InMoTiC (P6$_3$mc, #186); HSE03; theoretical band gap 0.00 eV
C12H12Cl4N2Ni (P-1), on the lattice of C12H12Cl4N2Pd; rev-vdW-DF2 (remark: doubtful); hole mass (harmonic mean over directions) 3.808 m_e
K$_6$H$_2$ClF$_3$ (Cm, #8); DFT (PBEsol) (remark: without LO-TO splitting); highest zone-center phonon frequency 712 cm-1
orthorhombic Bi2Se3 (Pnma), -0.75% uniaxial strain along [010]; r2SCAN0; theoretical smallest direct gap 2.378 eV; vs measured: unstrained Bi2Se3 (tetradymite, R-3m): band gap = 0.27 eV (298 K)
ScOF (Pmmn); DFT (PBEsol) (remark: doubtful); hole mass (harmonic mean over directions) 1.453 m_e
C$_3$S$_8$ (P$\bar{1}$, #2), at 1 GPa; r2SCAN+D3(BJ); longest distance from S to its first shell of neighbours 2.067 Å; change in volume -6.302 %
Ti2MoWPt2Al10 (Fmm2), at p = 5 GPa; vdW-DF2; density of states within about 0.4 eV of the Fermi level 0.550 states/eV per atom
WY$_6$O$_{12}$ (R$\bar{3}$, #148), +1% uniaxial strain along [0001]; MACE-MPA-0 (machine-learned potential); volume 14.1 Å³/atom; vs measured: unstrained WY6O12 (R-3): volume = 13.48 Å³/atom (diffraction)
InTlK$_4$Cl$_6$ (C2/m, #12), +0.5% biaxial strain in the (010) plane; DFT (r2SCAN); energy relative to the unstrained cell 0.158 meV/atom; mean in-plane stress, positive in tension 0.158 GPa
BePb3S3Se (Pmmm); PET-MAD-S 1.6 (machine-learned potential); formation energy -0.45 eV/atom
BaTiSe3 (P3m1); DFT (PBEsol) (remark: without LO-TO splitting); highest zone-center phonon frequency 295 cm-1
NiCo$_2$W (P4/mmm, #123); BEEF-vdW; volume 11.8 Å³/atom
Al$_6$Co$_5$ (Immm, #71); MEAM (force field) (remark: without LO-TO splitting); highest zone-center phonon frequency 610 cm-1
C$_{10}$H$_8$Br$_2$Cl$_2$N$_2$Pt (P$\bar{1}$, #2), at 2 GPa; HSE06+D3(BJ); lowest optical phonon at the zone centre (negative if imaginary) 46.83 cm⁻¹
HfPb$_2$O$_4$ (I4/mmm, #139), at 15 GPa; hybrid DFT (HSE06); theoretical band gap 2.66 eV
Pb$_4$HgS$_3$Se$_2$ (I4/mmm, #139); hybrid DFT (HSE06); theoretical smallest direct gap 1.372 eV